Computed values

cubic BiSb [#216] by PBEsol -> density of states within about 0.2 eV of the Fermi level 0.504 states/eV per atom, mean Fermi velocity 5.729 10⁵ m/s
GeSi5N8 [Pm], -2% biaxial strain in the (010) plane by PBEsol -> volume 10.4 Å³/atom
tetragonal Zn₃Sn [#139] by PBE -> volume 18.7 Å³/atom
marcasite-type FeSe₂ [#58] by MACE-MPA-0 (machine-learned potential) -> lowest optical phonon at the zone centre (negative if imaginary) 113.1 cm⁻¹
monoclinic FeCo₂NiB₄ [#6], at 8 GPa by PBE -> volume 7.6 Å³/atom
trigonal Pt₂Pd₃Ge₂Sn₃ [#156], at 4 GPa by optB88-vdW -> density of states within about 0.2 eV of the Fermi level 0.447 states/eV per atom
trigonal Ga₂TeSe [#156], at 4 GPa by HSE06@PBE -> calculated band gap 0.85 eV; vs experiment: GaTe0.5Se0.5 (alloy, monoclinic, C2/m): band gap = 1.8 eV (nanostructure, photoluminescence)
Ga-I by PBEsol -> lowest optical phonon at the zone centre (negative if imaginary) 74.05 cm⁻¹
GeHfO3 [Pm-3m] by SevenNet-l3i5 (machine-learned potential) -> shear modulus (Hill average) 66.97 GPa, Young's modulus (Hill average) 177.7 GPa, elastic constant C11 338.0 GPa, elastic constant C12 87.64 GPa, elastic constant C44 42.86 GPa, Poisson's ratio (Hill average) 0.327
Ge2SiN4 [Pm], +1% biaxial strain in the (001) plane by PBEsol -> volume 11.8 Å³/atom
trigonal WMoSe₄ [#164] by PET-OMat-S (machine-learned potential) (remark: doubtful: it includes the strain energy of another functional's geometry) -> energy of formation -0.60 eV/atom
InAl4P5 [R3m], +1% uniaxial strain along [0001] by PBEsol -> calculated smallest direct gap 1.950 eV
orthorhombic Zr₂SiGe [#47], on the lattice of Ti2SiGe by PBE (remark: without LO-TO splitting) -> top optical phonon 411 cm-1
CuPt-ordered Ga₂PAs, +1.5% biaxial strain in the (11-20) plane, other dimensions held by GFN1-xTB (tight binding) (remark: without LO-TO splitting) -> top optical phonon 286 cm-1
rhombohedral MgGePBi [#160] by PET-MAD-S 1.6 (machine-learned potential) -> volume 26.5 Å³/atom
orthorhombic PtPdSi₂ [#31], +1.2% uniaxial strain along [100] by PBE -> volume 15.3 Å³/atom
GeSSe, two-dimensional structure by HSE03 -> calculated smallest direct gap 0.801 eV
Si3C [P3m1], +2.4% biaxial strain in the (0001) plane, other dimensions held by r2SCAN -> density of states within about 0.4 eV of the Fermi level 0.127 states/eV per atom, mean in-plane stress, positive in tension 5.832 GPa
tetragonal HfCoGa₅ [#123] by PBE -> volume 16.2 Å³/atom
rhombohedral LiF₂H [#166] by GW (G0W0 from PBE) -> calculated band gap 12.49 eV
trigonal Se [#152] by PBEsol (remark: doubtful: it relaxed to a cell whose proportions differ from the given one's by over 8%) -> shear modulus (Hill average) 19.66 GPa, Young's modulus (Hill average) 48.14 GPa, elastic constant C11 36.91 GPa, elastic constant C12 10.41 GPa, elastic constant C13 29.11 GPa; vs experiment: shear modulus = 6.6 GPa (trigonal gray, polycrystal), Young's modulus = 23.4 GPa (trigonal, isotropic value calculated from elastic data), C11 = 18.6 GPa (trigonal, single crystal, 298 K), C12 = 7.3 GPa (trigonal, single crystal, 298 K), C13 = 25.2 GPa (trigonal, single crystal, 298 K)
tetragonal CaCdZn₆S₈ [#111] by revPBE -> calculated band gap 1.98 eV
GeSiO4 [Cmmm], at 8 GPa by rigid-ion Morse (force field) -> volume 8.6 Å³/atom
tetragonal SeO₂ [#136] by PBE (remark: doubtful) -> density of states within about 0.2 eV of the Fermi level 0.029 states/eV per atom